{"formula": "ordered AuAl1.25Ga0.75", "sg": "P-42m, No. 111", "xc": "PBE", "unit-cell parameter a [Å]": 6.123, "lattice parameter c [Å]": 6.064, "ρ [g/cm³]": 8.269, "mean nearest-neighbor separation [Å]": 2.623}
{"formula": "MnP-type PtSi", "case": "+3% uniaxial strain along [001]", "xc": "PBEsol", "mean density of states in a window of roughly ±0.2 eV centred on E_F [states/eV per atom]": 0.258, "strain energy [meV/atom]": 8.010, "uniaxial normal stress (compression negative) [GPa]": 5.479}
{"formula": "Au3In2", "sg": "P-3m1", "case": "-0.5% uniaxial strain along [11-20]", "xc": "PBE", "unit-cell parameter a [Å]": 4.708, "lattice parameter c [Å]": 5.762, "ρ [g/cm³]": 12.38, "mean nearest-neighbor separation [Å]": 2.833, "shortest In–neighbor distance in the first coordination shell [Å]": 2.811, "maximum first-shell bond length around indium [Å]": 3.419, "experiment": "unstrained Au3In2 (P-3m1): a = 4.537, c = 5.659 Å (X-ray diffraction)"}
{"formula": "N2P2Sn3", "sg": "P2_1/m, No. 11", "xc": "SevenNet-0 (machine-learned potential)", "remark": "doubtful: it relaxed to a cell whose proportions differ from the given one's by over 8%", "formation energy from the elements [eV atom⁻¹]": 0.3}
{"formula": "ordered InGa0.5Al0.5S3", "sg": "P-6m2, No. 187", "xc": "PBE", "Voigt–Reuss–Hill shear modulus [GPa]": 29.09, "E_Hill [GPa]": 77.18, "elastic stiffness constant C11 [GPa]": 107.9, "elastic stiffness constant C12 [GPa]": 72.81, "elastic stiffness constant C13 [GPa]": 42.47}
{"formula": "La2ScFeO6 (lanthanum scandium iron oxide)", "sg": "P4/mmm, No. 123", "case": "on the lattice of La2ScAlO6", "xc": "LDA", "mean nearest-neighbor separation [Å]": 2.058, "average nearest-neighbor distance at the 6-coordinate Fe site [Å]": 1.906}
{"formula": "Ta2NbC3", "sg": "P-6", "xc": "PET-OMat-S (machine-learned potential)", "B_0 [GPa]": 251}
{"formula": "ordered Mg0.25Zn0.75Se0.25Te0.75", "sg": "P3m1, No. 156", "case": "at 3 GPa", "xc": "PBEsol", "effective mass of electrons [mₑ]": 0.11}
{"formula": "ordered AlP0.5Sb0.5", "sg": "P-4m2, No. 115", "case": "+2.4% uniaxial strain along [100]", "xc": "HSE06", "calculated lowest direct band-gap energy E_dir [eV]": 1.090}
{"formula": "ordered ZnSn0.5Ge0.5O3", "sg": "R3, No. 146", "case": "+0.75% biaxial strain in the (0001) plane", "xc": "r2SCAN", "strain perpendicular to the (0001) plane [%]": -0.595}
{"formula": "hcp Cd", "xc": "LDA", "lowest zone-center optical phonon frequency (negative if imaginary) [cm⁻¹]": 40.16}
{"formula": "Mg3Y2As4 (magnesium yttrium arsenide)", "sg": "P-43m, No. 215", "case": "+1.5% biaxial strain in the (001) plane, other dimensions held", "xc": "HSE06@PBE", "calculated lowest direct band-gap energy E_dir [eV]": 2.367}